Simulation summary

At the DFT-PBEsol level, HfV2Nb2N5 (hafnium vanadium niobium nitride) (R3m, No. 160) shows a density of states within about 0.2 eV of the Fermi energy of 0.590 states/eV per atom.

At the DFT-PBE level, LaFe4Sb12 (lanthanum iron antimonide) (Im-3, No. 204) (+0.75% biaxial strain in the (111) plane) shows a density of states within about 0.4 eV of the Fermi energy of 0.342 states/eV per atom, a DOS spin polarization near E_F of -49.86 % and a highest spin moment of any atom of 0.371 μB.

According to DFT-PBE, BeZn2S2Se (P3m1, No. 156) has an isotropic shear modulus μ (Hill approximation) of 34.63 GPa, an isotropic Young's modulus in the Voigt–Reuss–Hill (VRH) scheme of 89.19 GPa, an elastic stiffness coefficient c11 of 116.5 GPa, an elastic stiffness coefficient c12 of 46.23 GPa and an elastic stiffness coefficient c13 of 39.31 GPa.

According to RPBE, the Ti-Mn-Fe compound Ti2MnFe (P4/mmm, No. 123) has a V/N of 13.4 Å³ per atom.

At the MACE-MPA-0 (machine-learned potential) level, MgTiO3 (Pm-3m) shows an isotropic shear modulus μ (Hill approximation) of 74.02 GPa, an isotropic Young's modulus in the Voigt–Reuss–Hill (VRH) scheme of 194.2 GPa, an elastic stiffness coefficient c11 of 317.7 GPa, an elastic stiffness coefficient c12 of 98.88 GPa, an elastic stiffness coefficient c44 of 56.72 GPa and a Poisson's ratio from the Hill-averaged bulk and shear moduli of 0.312.

According to PET-OMat-S (machine-learned potential), cubic CsHgCl3 (Pm-3m) has a B_0 of 27 GPa.

According to DFT-PBE, PbSnSbBi (R3m, No. 160) (at 1 GPa) has a density of states within about 0.2 eV of the Fermi energy of 0.542 states/eV per atom and a mean magnitude of the group velocity on the Fermi surface of 7.041 10⁵ m/s.

At the RPBE+D3 level, the Ga-Al-Bi compound Ga2AlBi3 (P6_3mc, No. 186) shows a calculated VBM–CBM gap of 0.00 eV.

According to DFT-PBEsol, CsCuS2 (cesium copper sulfide) (Cmcm, No. 63) has a hole conductivity effective mass (directional harmonic mean) of 2.256 mₑ.

According to GFN1-xTB (tight binding), TiO2 (titanium oxide) (Pnma, No. 62) (-3% biaxial strain in the (001) plane) (remark: doubtful: it relaxed to a cell whose proportions differ from the given one's by over 8%) has a V/N of 14.1 Å³ per atom. Measurements on unstrained TiO2 (P42/mnm) find a volume of 10.41 Å³/atom (diffraction).

According to EAM (force field), the Cu-Ni compound Cu3Ni (Pm-3m, No. 221) has a polycrystalline P-wave velocity of 4.900 km/s, a transverse elastic wave velocity in the polycrystal of 2.618 km/s and a θ_D^el of 384.5 K.

According to DFT-PBEsol, rock-salt TiN (-3% uniaxial strain along [001]) has a density ρ of 5.644 g/cc, an average nearest-neighbour interatomic distance of 2.039 angstrom, a shortest Ti nearest-neighbour distance of 2.039 angstrom, a longest Ti–X distance (X = first-shell neighbor) of 2.113 angstrom and an average lateral strain of 0.516 %. In the lab, unstrained TiN (Fm-3m) shows a density of 5.29 g/cm³.

At the revPBE level, Pt4SiGe3 (Pm) shows a calculated VBM–CBM gap of 0.00 eV.

At the PET-OMAD-S (machine-learned potential) level, the Cu-Zn compound Cu3Zn2 (R-3m, No. 166) (+4.5% biaxial strain in the (0001) plane) shows a ΔE vs. the undeformed cell of 26.87 meV per atom and a mean in-plane stress σ_∥ (positive = tensile) of 7.145 GPa.

At the SCAN level, a two-dimensional structure of WSe2 (tungsten selenide) (remark: without LO-TO splitting) shows a highest optical phonon frequency at Γ of 309 cm⁻¹.

At the PET-MAD-S 1.6 (machine-learned potential) level, YAlN2 (R-3m) shows a formation energy of -1.48 eV per atom.